Computed values

DFT (r2SCAN) gives Pa3Ir3Sb4 (I-43d) a D_calc of 13.00 g/cc, a decomposition energy ΔEd (compound minus competing phases) of -168 meV/atom and a cohesive energy (E_coh) of 5.97 eV per atom. DFT (r2SCAN) predicts that SrMgMn₃Te₅ (C222₁) has a D_calc of 5.50 g/cc and a cohesive energy (E_coh) of 3.31 eV per atom. In the lab, Co(IO3)2 (phase not stated) shows a density of 5.008 g/cm³ (291 K). DFT (r2SCAN) predicts that cobalt(II) iodate (P2₁) has a D_calc of 5.12 g/cc, a decomposition energy ΔEd (compound minus competing phases) of 17 meV/atom and a cohesive energy (E_coh) of 3.22 eV per atom. DFT (r2SCAN) gives Li2ZnGe (P63/mmc) a shear modulus of 42.1 GPa and a modulus of elasticity of 97 GPa. DFT (r2SCAN) gives MnZnGe (P-62m) (remark: the magnetic order is undecided) a net spin moment of 0.49 μB per atom. When ScGa3 (Pm-3m) is measured, the volume is 17.17 Å³/atom (diffraction). DFT (PBE) gives L12 ScGa₃ (Pm3̄m) a volume of 17.5 Å³ per atom. r2SCAN+rVV10 gives RhAsTe (Pmn2₁) an E_f of -0.54 eV per atom. DFT (r2SCAN) predicts that CsZnN (Cmcm) has an E_f of -0.07 eV per atom. rev-vdW-DF2 predicts that K₂NaGaP₂ (Ibam) has an E_f of -0.50 eV per atom. hybrid DFT (HSE06) predicts that TlYS₂ (P6₃/mmc) has a volume of 26.2 Å³ per atom. r2SCAN+rVV10 gives sodium lanthanum sulfide (R3̄m) a volume of 25.1 Å³ per atom. r2SCAN+U predicts that Cs₂Mn₃F₁₂ (Cm) has a volume of 19.1 Å³ per atom. r2SCAN+U+rVV10 gives BiMnF₈ (C2) a D_calc of 5.20 g/cc and a decomposition energy ΔEd (compound minus competing phases) of 92 meV/atom. r2SCAN+D4 predicts that BiIrBr (P3̄m1) has a net spin moment of 0.00 μB per atom. r2SCAN+U+rVV10 gives Cs2Cr2Cl5F (Cc) a computed VBM–CBM gap of 1.58 eV. hybrid DFT (HSE06) predicts that KLiSb2O6 (P-31m) has an E_f of -1.68 eV per atom.